First-principles data

Q: What does PET-OMAD-S (machine-learned potential) give for CdZn4S4Te (R3m) (+2% biaxial strain in the (0001) plane, other dimensions held)?
A: The energy relative to the unstrained cell is 7.759 meV/atom and the mean in-plane stress, positive in tension is 2.716 GPa.

Q: What does PBE give for AgAu2N (#123) (-0.5% equibiaxial strain in (001)) (remark: without LO-TO splitting)?
A: The highest zone-center phonon is 494 cm-1.

Task: estimate the HSE06@PBE result for As2S3 (P-1) (-0.75% uniaxial strain along [100]).
Answer: computed band gap 2.40 eV
Experiment gives unstrained As2S3 (orpiment, P21/c) a band gap of 2.6 eV (approximate).

Q: What does WC give for hafnium silicate (HfSiO4) (#65) (-1% equibiaxial strain in (001))?
A: The computed band gap is 1.81 eV.
When unstrained HfSiO4 (amorphous) is measured, the band gap is 6.0 eV.

Task: estimate the PBEsol result for CrP (P-6m2).
Answer: density 5.772 g/cm³, mean distance to the nearest neighbour 2.303 Å, lattice constant a 3.040 Å, lattice constant c 2.983 Å and shortest distance from Cr to another atom 2.303 Å
In experiments on CrP (MnP type, Pnma), the density is 5.46 g/cm³ (powder, direct density measurement).

Task: estimate the PET-OMAD-S (machine-learned potential) result for titanium dioxide-B ([010] axis strained uniaxially by -2%).
Answer: volume 11.7 Å³/atom
As measured, unstrained TiO2 (P42/mnm) has a volume of 10.39 Å³/atom (300 K, diffraction).

Q: What does PET-OMat-S (machine-learned potential) give for Pt3PdSiGe3 (#6)?
A: The shear modulus (Hill average) is 48.03 GPa and the Young's modulus (Hill average) is 129.5 GPa.

Task: estimate the MS2 result for LiBaBi (P-6m2).
Answer: electron effective mass 0.09 m_e

Q: What does HSE06 give for zinc-blende Si0.5Ge0.5?
A: The computed smallest direct gap is 2.798 eV.

Task: estimate the r²SCAN result for zirconium germanate (ZrGeO4) (#115) (remark: doubtful: it includes the strain energy of another functional's geometry).
Answer: formation energy -2.53 eV/atom

Task: estimate the PBE result for Cs2FeCl4 (#139) (remark: doubtful: it includes the strain energy of another functional's geometry).
Answer: formation energy -1.45 eV/atom

Task: estimate the PBEsol result for Hf2SnO6 (#164).
Answer: electron effective mass 0.58 m_e

Q: What does PET-OMat-S (machine-learned potential) give for InY4AlN6 (P3m1)?
A: The shear modulus (Hill average) is 36.97 GPa, the Young's modulus (Hill average) is 100.5 GPa, the elastic constant C11 is 171.4 GPa, the elastic constant C12 is 96.89 GPa, the elastic constant C13 is 102.1 GPa and the elastic constant C33 is 134.8 GPa.

Q: What does PBE+U give for Gd2Ni12As4P3 (#174)?
A: The magnetic moment is 0.00 μB/atom.

Task: estimate the EAM (force field) result for Fe8CuNi3 (#164).
Answer: volume 11.5 Å³/atom

Q: What does HSE06@PBE give for ordered W0.5Mo0.5SSe (#156) (remark: doubtful: the step to a band edge, which was taken from another method's bands, may not hold here)?
A: The computed band gap is 0.60 eV.
Experimentally, W0.5Mo0.5SSe (alloy, P63/mmc) has an optical gap of 1.74 eV (nanostructure, UV-Vis absorbance).

Q: What does PET-OMat-S (machine-learned potential) give for strontium stannate (SrSnO3) (#74) (-1.5% equibiaxial strain in (001))?
A: The volume is 13.5 Å³/atom.
As measured, unstrained SrSnO3 (Pnma) has a volume of 13.13 Å³/atom (diffraction).

Q: What does PBE give for Hf3Co4Ni2Si6 (C2/m) (remark: doubtful: it includes the strain energy of another functional's geometry)?
A: The energy relative to the F222 order is -3.040 meV/atom.

Q: What does revPBE give for titanium carbide (TiC) (#187)?
A: The density of states within about 0.2 eV of the Fermi level is 0.205 states/eV per atom and the mean Fermi velocity is 2.691 10⁵ m/s.

Task: estimate the HSE06 result for Cr4OS3I4 (#25).
Answer: magnetic moment 1.00 μB/atom

Task: estimate the PET-MAD-S 1.6+D3(BJ) (machine-learned potential) result for Cd3Hg3SeTe5 (Cm) (-1% uniaxial strain along [100]).
Answer: volume 33.6 Å³/atom

Q: What does PBEsol give for α-stannous pyrophosphate (under biaxial strain of +3% in the (001) plane, other dimensions fixed)?
A: The energy relative to the unstrained cell is 5.251 meV/atom and the mean in-plane stress, positive in tension is 2.075 GPa.

Task: estimate the PBE result for body-centered cubic tantalum (+2% equibiaxial strain in (001)).
Answer: density of states within about 0.2 eV of the Fermi level 1.395 states/eV per atom, mean Fermi velocity 5.644 10⁵ m/s, energy relative to the unstrained cell 10.62 meV/atom and mean in-plane stress, positive in tension 4.486 GPa

Q: What does PBEsol give for ordered SnZr0.5Ti0.5O3 (#99)?
A: The computed band gap is 1.02 eV.

Task: estimate the PBE0@PBE result for a two-dimensional structure of gallium selenide (GaSe).
Answer: computed smallest direct gap 3.376 eV

Q: What does PBE+D3(BJ) give for ScB6N7 (#42)?
A: The electron effective mass is 0.72 m_e.

Task: estimate the LDA result for SrCoCO2 (#123).
Answer: computed band gap 0.00 eV

Q: What does HSE03 give for BaSrHfPbO6 (#25)?
A: The computed smallest direct gap is 2.761 eV.

Q: What does PBEsol give for tetragonal Ru2Si3 (P-4c2)?
A: The hole mass (harmonic mean over directions) is 0.383 m_e.
Experimentally, Ru2Si3 (orthorhombic, Pbcn) has a hole mass of 7.5 m_e (Hall mobility and Seebeck).

Task: estimate the r²SCAN result for Cd3STe2 (#8) (-2.4% equibiaxial strain in (001)).
Answer: volume 30.9 Å³/atom

Q: What does PBEsol give for MnFePd3Ni3 (#99) (-1.5% equibiaxial strain in (001))?
A: The magnetic moment is 1.20 μB/atom.

Task: estimate the PBE result for Ta2WCo9 (#160) ([0001] axis strained uniaxially by -0.75%).
Answer: computed band gap 0.00 eV